Calculated properties

V₂TiZr₂N₅ (R3m, no. 160), uniaxially strained by +1.5% along [0001] / SG4 / atomic volume: 10.0 Å3/atom
La₄Zn₃ (R-3, no. 148) / r²SCAN / atomic volume: 27.3 Å3/atom
In₂Al₂NAs₃ (Pmm2, no. 25), uniaxially strained by +1% along [001] / MACE-MPA-0 (machine-learned potential) / atomic volume: 22.3 Å3/atom
Cu₆GaSb (Pmm2, no. 25), [001]–[100] shear strain: +6.75% / r²SCAN / mean nearest-neighbor separation: 2.542 Å / minimum distance from Sb to its nearest neighbors: 2.633 Å / maximum first-shell bond length around antimony: 2.812 Å
C₆H₆In₂F₂S₄ (P-1, no. 2), at 1 GPa / r2SCAN+D3(BJ) (remark: doubtful) / hole effective mass (harmonic mean over directions): 3.393 m_0
Sr₂SH₂ (P-3m1, no. 164), [1-100]–[0001] shear strain: +2.25% / r²SCAN / calculated bandgap energy: 2.24 eV
TiCoNiZn (F-43m, no. 216) / HSE / density of electronic states g(E) within roughly 0.2 eV on either side of the Fermi level: 0.647 states/eV per atom / mean Fermi velocity ⟨v_F⟩: 3.741 10⁵ m/s / c11: 89.07 GPa / c12: 233.2 GPa / c44: 114.5 GPa
Ti3NiRh2 (P4/mmm) / PET-OMat-S (machine-learned potential) / atomic volume: 14.5 Å3/atom
α-perfluoromethane (C2/c, no. 15), at 8 GPa / r2SCAN+D3(BJ) / atomic volume: 9.2 Å3/atom; vs experimental value: CF4 (C2/c) at ambient pressure: volume = 13.28 Å³/atom (diffraction)
CaBi₂NbO₆ (R3, no. 146) / r²SCAN / density of electronic states g(E) within roughly 0.2 eV on either side of the Fermi level: 0.211 states/eV per atom
Li2MgI4 (P-1) / r²SCAN / atomic volume: 30.6 Å3/atom
Cu₃SO₄F (P-43m, no. 215) / SevenNet-l3i5 (machine-learned potential) / heat of formation: -0.78 eV per atom
Ga₂PtNiN (P4/mmm, no. 123), at 10 GPa / HSE / density of electronic states g(E) within roughly 0.2 eV on either side of the Fermi level: 0.300 states/eV per atom / G_H: 33.05 GPa / E_VRH: 94.40 GPa / c11: 244.4 GPa / c12: 223.2 GPa / c13: 149.9 GPa
CdAg₃ (P6₃/mmc, no. 194), -1.5% isotropic strain within the (0001) plane / r²SCAN / strain component in the direction normal to (0001): 1.801 %
Ba4Mg3Zn (P4/mmm), +1.2% biaxial strain in the (001) plane / GGA-PBEsol / calculated bandgap energy: 0.00 eV
V₇Ge (I4/mmm, no. 139) / PET-OMat-S (machine-learned potential) / compression modulus: 172 GPa
Ti₄Mn₃Fe (P4/mmm, no. 123) / r²SCAN / density of electronic states g(E) within roughly 0.4 eV on either side of the Fermi level: 1.072 states/eV per atom
Be₂CuInTe₄ (I-42m, no. 121) / r²SCAN / compression modulus: 54 GPa
CrSn₂ (P6₂22, no. 180), +0.75% isotropic strain within the (0001) plane / GGA-PBEsol / atomic volume: 19.8 Å3/atom; vs experimental value: unstrained CrSn2 (Fddd): volume = 19.60 Å³/atom (diffraction)
TaTi₃Co₁₂ (Immm, no. 71), at 1.5 GPa / r²SCAN (remark: doubtful) / cell length a: 4.973 Å / lattice constant b: 7.660 Å / unit-cell parameter c: 9.953 Å / ρ: 9.037 g cm⁻³ / mean nearest-neighbor separation: 2.473 Å / minimum distance from Ti to its nearest neighbors: 2.465 Å
RbKGeF6 (P312) / GGA-PBEsol / heat of formation: -2.76 eV per atom
TaPtSe₃Te (Cm, no. 8), +2% isotropic strain within the (100) plane / r2SCAN+D3(BJ) / maximum first-shell bond length around tantalum: 3.180 Å / strain component in the direction normal to (100): -1.981 %
CuAlF₄ (P-43m, no. 215) / GGA-PBEsol (remark: without LO-TO splitting) / ω_max(Γ): 744 cm⁻¹
ScAl₃N₄ (P-43m, no. 215) / PET-MAD-S 1.6 (machine-learned potential) / polycrystalline longitudinal sound velocity: 9.607 km s⁻¹ / isotropic aggregate V_S: 5.300 km s⁻¹ / Debye characteristic temperature from elastic data: 781.1 K